{"formula": "Cu2O", "sg": "Pn-3m", "xc": "PBEsol", "cell volume per atom [Å^3/atom]": 12.5, "experiment": "volume 12.96 Å³/atom (diffraction)"}